Simulation summary

Calculations on Ge1 Mg2 O6 Sn1 in R3, #146 with PBEsol0 yield a computed VBM–CBM gap of 4.94 eV.
With r2SCAN, we obtain for Ge4STe3 in Pm (+1% uniaxial strain along [001]) (remark: doubtful: the k-points may have missed a band edge, or a crossing of bands) a computed VBM–CBM gap of 0.33 eV.
Calculations on BaPd2PSb in P4mm (on the lattice of BaPd2PAs) with SCAN yield a computed VBM–CBM gap of 0.00 eV.
With r2SCAN, we obtain for Ge1 Ni1 Pd1 in P4/nmm, #129 (+3% (001) biaxial strain) a computed VBM–CBM gap of 0.00 eV.
Calculations on ordered In0.8Al0.2N in R3m, #160 with PBE yield a computed VBM–CBM gap of 0.00 eV.
With HSE06, we obtain for Co1 Li2 O4 Ti1 in C2/m, #12 a computed VBM–CBM gap of 2.42 eV.
With vdW-DF-cx, we obtain for PbC2O4 in P-1 (+1% biaxial strain in the (001) plane) a computed VBM–CBM gap of 2.71 eV.
With HSEsol, we obtain for Al2 Ga3 In1 N3 P3 in P31m, #157 a computed VBM–CBM gap of 0.00 eV.
Calculations on pyrochlore lead pyrotantalate in Fd-3m, #227 with HSE06@PBE yield a computed VBM–CBM gap of 3.02 eV.
Calculations on Bi1 Sb1 Te3 in P2/m, #10 with r2SCAN+rVV10 yield a computed VBM–CBM gap of 0.23 eV.
Experimentally, unstrained CsF (Fm-3m) has a band gap of 9.9 eV. Calculations on rock-salt cesium fluoride (+4.5% (001) biaxial strain, out-of-plane dimension fixed) with HSE06@PBE yield a computed VBM–CBM gap of 7.08 eV.
Calculations on TaZrCN in P3m1 (+1.2% uniaxial strain along [1-100]) with r2SCAN+D3(BJ)-ATM yield a computed VBM–CBM gap of 0.00 eV.
Experimentally, InAs0.5Sb0.5 (alloy, zinc blende, F-43m) has a band gap of 0.11 eV (film, 5 K, magneto-infrared transmission). With mBJ, we obtain for ordered InAs0.5Sb0.5 in P-4m2, #115 a computed VBM–CBM gap of 0.19 eV.
Experiment gives PbS (NaCl type, Fm-3m) at ambient pressure a band gap of 0.42 eV. Calculations on galena (lead sulfide) (P = 6 GPa) with LDA (remark: doubtful: the k-points may have missed a band edge, or a crossing of bands) yield a computed VBM–CBM gap of 0.35 eV.
With HSE03, we obtain for K1 La1 O6 Ti2 in P4/mmm, #123 a computed VBM–CBM gap of 3.03 eV.
Experiment gives Al2 Ru1 (Fddd) a band gap of 0.3 eV (polycrystal, 95% dense, Arrhenius fit of resistivity above 500 K). Calculations on Al2 Ru1 in P-3m1, #164 with r2SCAN yield a computed VBM–CBM gap of 0.00 eV.
Calculations on ordered Sc0.75In0.25N in R-3m, #166 (uniaxial strain ε = +1.2% along [1-100]) with LAK yield a computed VBM–CBM gap of 1.27 eV.
With TPSS, we obtain for Sn2AsI in R-3m (at 3 GPa) a computed VBM–CBM gap of 0.00 eV.
Calculations on NbMo3S4Se4 in P3m1 (+4.5% biaxial strain in the (0001) plane) with PBE+D2 yield a computed VBM–CBM gap of 0.00 eV.
With PBE0, we obtain for BiScO3 (bismuth scandate) in P3m1, #156 a computed VBM–CBM gap of 3.01 eV.
With HSE06, we obtain for Hf1 O9 Sr3 Ti2 in P4/mmm, #123 (+0.8% (110) biaxial strain) a computed VBM–CBM gap of 3.21 eV.
As measured, unstrained BeS (F-43m) has a band gap of 5.5 eV. Calculations on zinc-blende beryllium sulfide (uniaxial strain ε = -1.5% along [001]) with HSE06@PBE yield a computed VBM–CBM gap of 3.92 eV.
With HSE06@PBE, we obtain for Cs1 La1 Mo1 O5 in P4/nmm, #129 (P = 9 GPa) a computed VBM–CBM gap of 4.93 eV.
In experiments on S1 Se1 W1 (P3m1), the optical gap is 1.89 eV (film, 1 layer, 4 K, reflectance contrast and photoluminescence). With HSE06@PBE, we obtain for S1 Se1 W1 in P-6m2, #187 (P-6m2 chemical order, 0% hetero-pairs) a computed VBM–CBM gap of 1.30 eV.